FeCo2Ge (Fm-3m): theory against experiment

Net moment. Calculations give 1.362 μB/atom with BEEF-vdW, 1.248 μB/atom with DFT-LDA, 1.473 μB/atom with MS2, 1.329 μB/atom with GGA-PBEsol and 1.339 μB/atom with WC. Experiment gives 1.42 μB (saturation moment per atom, polycrystal, saturation magnetisation at 5 K).

Lattice constant a. Calculations give 5.646 Å with GGA-PBEsol. Experiment gives 5.743 Å (powder X-ray diffraction) and 5.738 Å (298 K).

Formation energy. Calculations give -0.128 eV/atom with DFT-LDA. Measurements give -46.39 kJ/mol, or -0.1202 eV/atom (formation enthalpy, powder, 298 K, high-temperature direct synthesis calorimetry) and -46 kJ/mol, or -0.12 eV per atom (formation enthalpy, give or take 0.022, at 298 K, by direct synthesis calorimetry).